Compound & Space group & System & observed & Functional & Remark & Result \\
\hline
TiAgIn2 & P3m1 & - & - & PBEsol & without LO-TO splitting & highest optical phonon frequency at Γ 224 cm-1 \\
spinel Ga₂ZnO₄ & - & - & thermal conductivity = 19.46 W/(m K) (polycrystal, 295 K) & PBEsol & - & lowest zone-center optical phonon frequency (negative if imaginary) 127.0 cm-1; lattice thermal conductivity (κxx + κyy + κzz)/3 at room temperature 22.22 W/mK; average κL at room temperature (isotopically pure) 22.56 W/mK \\
monoclinic AlBN₂ & #8 & +1% biaxial (001) strain at constant perpendicular cell length & - & LDA & - & E(ε) − E(0) 3.023 meV per atom; avg. in-plane stress (+ = tension) 5.424 GPa \\
hexagonal HfZrC₂ & #187 & - & - & PW91 & - & calculated E_gap 0.00 eV \\